{"compound": "MgAuGa", "space_group": "P-62m", "method": "r2SCAN meta-GGA", "average volume per atom [A^3/atom]": 17.7, "experiment": "volume 17.62 Å³/atom (296 K, diffraction)"}